Calculations on Sc<sub>4</sub>TiN<sub>4</sub> in I4/m with DFT (PBEsol) (remark: without LO-TO splitting) yield an ω<sub>max</sub>(Γ) of 602 1/cm.

With PET-OMat-S (machine-learned potential), we obtain for Be<sub>3</sub>CdZn<sub>2</sub>Se<sub>6</sub> in P3m1 (remark: without LO-TO splitting) an ω<sub>max</sub>(Γ) of 533 1/cm.

Calculations on Ti<sub>4</sub>Ru<sub>3</sub>In in P4/mmm with DFT (PBEsol) (remark: without LO-TO splitting) yield an ω<sub>max</sub>(Γ) of 329 1/cm.

Calculations on cobalt monosilicide in Pnma (+1% [010] uniaxial strain) with DFT (PBEsol) (remark: without LO-TO splitting) yield an ω<sub>max</sub>(Γ) of 463 1/cm. Experimentally, unstrained CoSi (B20 cubic, P213) has a highest zone-centre phonon of 423.4 cm⁻¹ (single crystal, 40 K, inelastic neutron scattering).

Calculations on CdPbSeTe in P3m1 (pressurized to 4.5 GPa) with rVV10 (remark: without LO-TO splitting) yield an ω<sub>max</sub>(Γ) of 177 1/cm.

With DFT (r2SCAN), we obtain for HfSn3O8 in Pmmm (remark: without LO-TO splitting) an ω<sub>max</sub>(Γ) of 783 1/cm.

With optPBE-vdW, we obtain for Bi<sub>2</sub>STeBr<sub>2</sub> in P3m1 (remark: without LO-TO splitting) an ω<sub>max</sub>(Γ) of 229 1/cm.

With DFT (r2SCAN), we obtain for WMo<sub>5</sub> in Cmmm (remark: without LO-TO splitting) an ω<sub>max</sub>(Γ) of 263 1/cm.

With DFT (r2SCAN), we obtain for Hg<sub>2</sub>CdSeTe<sub>2</sub> in Imm2 (pressurized to 3 GPa) (remark: without LO-TO splitting) an ω<sub>max</sub>(Γ) of 187 1/cm.

Calculations on Na<sub>2</sub>CaGeCl<sub>6</sub> in R3 (ε<sub>biax</sub> = -2.25% in the (0001) plane) with DFT (r2SCAN) (remark: without LO-TO splitting) yield an ω<sub>max</sub>(Γ) of 245 1/cm.

Calculations on niobium in Fddd with GFN1-xTB (tight binding) (remark: doubtful: it relaxed to a cell whose proportions differ from the given one's by over 8%; without LO-TO splitting) yield an ω<sub>max</sub>(Γ) of 133 1/cm.

With DFT (PBEsol), we obtain for IrTaO<sub>4</sub> in I4<sub>1</sub>md (remark: without LO-TO splitting) an ω<sub>max</sub>(Γ) of 848 1/cm.

Calculations on Ag2PbCl4 in C2/m (on the lattice of Ag2PbBr4) with DFT (PBEsol) (remark: without LO-TO splitting) yield an ω<sub>max</sub>(Γ) of 211 1/cm.

With PET-OMAD-S (machine-learned potential), we obtain for ordered Al<sub>0.5</sub>Ga<sub>1.5</sub>Se<sub>3</sub> in P1 (remark: without LO-TO splitting) an ω<sub>max</sub>(Γ) of 392 1/cm.

Calculations on TiAsH in F-43m with DFT (r2SCAN) (remark: without LO-TO splitting) yield an ω<sub>max</sub>(Γ) of 322 1/cm.

With MACE-MPA-0 (machine-learned potential), we obtain for RbK₃Na₂P₂ in P3m1 (remark: without LO-TO splitting) an ω<sub>max</sub>(Γ) of 180 1/cm.

Calculations on CaAuAs in P-6m2 (+1.5% [1-100] uniaxial strain) with optPBE-vdW (remark: without LO-TO splitting) yield an ω<sub>max</sub>(Γ) of 171 1/cm.

Calculations on platinum diantimonide in Fm-3m with hybrid DFT (HSE06) (remark: without LO-TO splitting) yield an ω<sub>max</sub>(Γ) of 130 1/cm. As measured, PtSb2 (Pa-3) has a highest zone-centre phonon of 202 cm⁻¹ (single crystal, 295 K, far-infrared reflectivity).

Calculations on ordered Cd<sub>0.8</sub>Zn<sub>0.2</sub>S in I-4m2 with hybrid DFT (HSE06) (remark: without LO-TO splitting) yield an ω<sub>max</sub>(Γ) of 305 1/cm.

With DFT (PBEsol), we obtain for Ag5Cu3 in P4/mmm (+0.75% uniaxial strain along [110]) (remark: without LO-TO splitting) an ω<sub>max</sub>(Γ) of 229 1/cm.

With DFT (r2SCAN), we obtain for ScZr<sub>3</sub> in P4/mmm (at the lattice parameters of YZr<sub>3</sub>) (remark: without LO-TO splitting) an ω<sub>max</sub>(Γ) of 151 1/cm.

Calculations on Ir<sub>2</sub>PtNi in I-4m2 (ε<sub>biax</sub> = +1.5% in the (001) plane) with hybrid DFT (HSE06) (remark: without LO-TO splitting) yield an ω<sub>max</sub>(Γ) of 233 1/cm.

With rev-vdW-DF2, we obtain for Bi2Te2SeS in P-1 (remark: without LO-TO splitting) an ω<sub>max</sub>(Γ) of 252 1/cm.

Calculations on PdNiAuIn in Pmmm (ε<sub>biax</sub> = -1% in the (001) plane) with SevenNet-0 (machine-learned potential) (remark: doubtful: it relaxed to a cell whose proportions differ from the given one's by over 8%; without LO-TO splitting) yield an ω<sub>max</sub>(Γ) of 191 1/cm.